rVV10 run on HfMoNiSi2 in I-4m2 finished: atomic volume = 15 Å³ per atom
optB86b-vdW run on wolframite InNbO4 (remark: doubtful: it includes the strain energy of another functional's geometry) finished: formation energy = -2.4 eV per atom
PET-OMat-S (machine-learned potential) run on RhPt2Zn in I-4m2, No. 119 finished: B0 = 206 GPa
DFT (r2SCAN) run on KTlPdCl3Br in Pm, No. 6 finished: max. Γ phonon freq. (computed cell) = 316.6 1/cm, ΔH_mix relative to Tl2PdCl3Br (Amm2) and K2PdCl3Br (Amm2) = 0.836 meV per atom
PET-MAD-S 1.6 (machine-learned potential) run on Sr2AuP in R-3m finished: formation energy = -1.0 eV per atom
DFT (r2SCAN) run on K3LiO2 in Pn-3m, No. 224 finished: computed electronic band gap = 2.1 eV
HSE12 run on HgMg3STe3 in P3m1, No. 156 finished: electron effective mass = 0.15 mₑ
HSEsol run on InGaSb2 in Pmc21, No. 26 finished: computed direct gap Eg,dir = 0.309 eV [experiment: Ga0.5In0.5Sb (alloy, F-43m): band gap = 0.43 eV]
BEEF-vdW run on KYS2 in P-3m1, No. 164 finished: atomic volume = 27 Å³ per atom [experiment: KYS2 (R-3m): volume = 25.54 Å³/atom (293 K, diffraction)]
DFT (PBEsol) run on SrMgAsO4F in C2/c, No. 15 finished: electron effective mass = 0.46 mₑ
DFT (r2SCAN) run on RhNiAl2 in Pmma, No. 51 finished: atomic volume = 13 Å³ per atom
DFT (r2SCAN) run on Mg2Pt6C in Fm-3m, No. 225, on the lattice of Mg2Rh6C finished: electronic density of states near the Fermi level (within about 0.2 eV) = 0.121 states/eV per atom
DFT (r2SCAN) run on La2Ir2GeSi in P4mm, No. 99 finished: atomic volume = 22 Å³ per atom
rMS-RPBEl run on Cs3TeO4F in P-43m, No. 215, +3% biaxial strain in the (111) plane, other dimensions held finished: computed electronic band gap = 3.5 eV
DFT (PBEsol) run on zinc blende AlP in F-43m, No. 216, +3% biaxial strain in the (111) plane finished: static εr = 11 [experiment: unstrained AlP (F-43m): static permittivity = 9.8 (compilation)]
MS1 run on Cu3In2 in P-3m1, No. 164 finished: electronic density of states near the Fermi level (within about 0.2 eV) = 0.236 states/eV per atom
DFT (r2SCAN) run on Cs3KH4 in Cmmm, No. 65 finished: direction-averaged optical dielectric constant = 2.825, n∞ (orientational average) = 1.681
HISS+SOC run on Ti3TaN in Pm-3m, No. 221 finished: computed electronic band gap = 0.0 eV
DFT (PBEsol) run on SrBi5 in C2/m, No. 12 finished: electronic density of states near the Fermi level (within about 0.4 eV) = 0.520 states/eV per atom, max. Γ phonon freq. (computed cell) = 126.9 1/cm
PBEsol0 run on Ge2SSe3 in C2, No. 5 finished: computed electronic band gap = 3.4 eV
DFT (PBEsol) run on Cs2BrClF4 in P2/m, No. 10 finished: static εr = 6
GW (G0W0@r²SCAN) run on Ca2AlGa3Te8 in Pm, No. 6 finished: computed electronic band gap = 1.5 eV
LDA (VWN) run on Li5Cd4 in P-3m1, No. 164 finished: electronic density of states near the Fermi level (within about 0.2 eV) = 0.377 states/eV per atom
SevenNet-l3i5 (machine-learned potential) run on TaIrNiZn in I-4m2, No. 119 finished: atomic volume = 14 Å³ per atom